Calculated properties

Na$_{4}$NiO$_{4}$ (space group No. 2) by r²SCAN+U => energy of formation -1.33 eV per atom
Na$_{2}$SnS$_{2}$ (001) surface (space group No. 62) by r²SCAN+rVV10 => ionization potential 4.00 eV
RbScS$_{2}$ (space group No. 194) by GW (G0W0@r²SCAN) => calculated band gap 3.56 eV
alpha-Li$_{3}$BN$_{2}$ by G0W0@r²SCAN, before the exciton => calculated band gap by G0W0, before the exciton 5.68 eV
Ca2RhPtP2 (space group Pmc21) by r²SCAN => energy of formation -1.19 eV per atom
NaFe$_{4}$As$_{12}$ (space group No. 204) by r²SCAN => largest atomic moment 1.16 μB, magnetisation 0.00 T, size of the spin polarisation at Fermi level 0.00 %, lead of parallel spins over the best other order -6 meV per magnetic atom
Li$_{4}$Ni$_{3}$Sn(PO$_{4}$)$_{4}$ (space group No. 6) by r²SCAN+U => energy of formation -2.22 eV per atom
CaF2-type PtGa$_{2}$ (110) surface by r²SCAN => surface energy 1.13 J/m²
MgCd$_{2}$Se$_{3}$ (space group No. 36) by r²SCAN+rVV10 => shear modulus 15 GPa, Young's modulus 41 GPa
Ca$_{3}$Ni$_{4}$Sn$_{4}$ (space group No. 71) by r²SCAN => energy of formation -0.37 eV per atom
Sc2Ni3B6 (space group Cmmm) by r²SCAN => energy of formation -0.62 eV per atom
ZnAs (space group Pbca) by r²SCAN => calculated band gap 0.62 eV [measured: band gap 0.9 eV (diffuse reflectance)]